{"compound": "Br2PSc2", "space_group": "P-3m1, #164", "method": "r²SCAN", "ρ(300 K) [μΩ cm]": 27.8}
{"compound": "AuPSi", "space_group": "R3m, #160", "method": "DD-r2SCANH with spin-orbit coupling", "computed bandgap [eV]": 1.30}
{"compound": "Cr3SbSe6", "space_group": "R-3, #148", "method": "r2SCAN+rVV10", "computed bandgap [eV]": 0.84}
{"compound": "GeSbTe3Tl", "space_group": "P3m1, #156", "method": "HSE", "computed bandgap [eV]": 0.57}
{"compound": "CsNb9S18", "space_group": "P-6m2", "method": "r²SCAN", "ρ [g/cm³]": 3.19, "decomposition energy ΔE_d (compound minus competing phases) [meV per atom]": 8, "cohesion energy [eV atom⁻¹]": 5.27}
{"compound": "AgCuLu2Te4", "space_group": "P2/m, #10", "method": "r2SCAN+rVV10", "formation enthalpy [eV atom⁻¹]": -0.97}
{"compound": "BiO4Ta", "space_group": "C2/c, #15", "method": "HSE", "computed direct band gap [eV]": 4.40, "measured": "BiO4Ta (P-1): band gap = 2.77 eV (powder, UV-visible diffuse reflectance)"}
{"compound": "LiNbWO6", "space_group": "R3", "method": "r2SCAN+rVV10", "ρ [g/cm³]": 6.12, "decomposition energy ΔE_d (compound minus competing phases) [meV per atom]": 14, "cohesion energy [eV atom⁻¹]": 6.37}